Calculated properties

cubic Mg2Si by r²SCAN => enthalpy of formation -0.20 eV/atom; vs experiment: formation enthalpy -67 kJ/mol, or -0.23 eV/atom
IrNa4O4 in #87 by r²SCAN => enthalpy of formation -1.44 eV/atom
RuNb3 in #223 by r²SCAN => enthalpy of formation -0.24 eV/atom
Ta2O5 in Cmcm by r²SCAN => enthalpy of formation -3.01 eV/atom; vs experiment: Ta2O5 (β): formation enthalpy -489 kcal/mol, or -3.029 eV/atom (powder, 298.15 K, combustion bomb calorimetry)
Y2(CO3)2(C2O4)·2H2O in #63 by r²SCAN+rVV10 => enthalpy of formation -1.95 eV/atom
MgAg2SiTe4 in #121 by r²SCAN+rVV10 => enthalpy of formation -0.29 eV/atom
Ti5Sr5O13 in #2 by r²SCAN+U => enthalpy of formation -3.22 eV/atom
W3Se2S4 in P3m1 by r²SCAN+rVV10 => enthalpy of formation -0.80 eV/atom
Zr7Ca2O16 in #148 by r²SCAN => enthalpy of formation -3.69 eV/atom
Sc2YN3 in #71 by r²SCAN => enthalpy of formation -2.04 eV/atom
W2CsO6 in #227 by r²SCAN => enthalpy of formation -2.35 eV/atom
BeZn2O3 in #44 by r²SCAN => enthalpy of formation -2.02 eV/atom
Ta2La5O12 in #12 by r²SCAN => enthalpy of formation -3.56 eV/atom
NH4LaS2O8 in #11 by r²SCAN => enthalpy of formation -1.67 eV/atom
TiLi4O4 in #63 by r²SCAN => enthalpy of formation -2.58 eV/atom
BaGe4O9 in #150 by r²SCAN => enthalpy of formation -2.10 eV/atom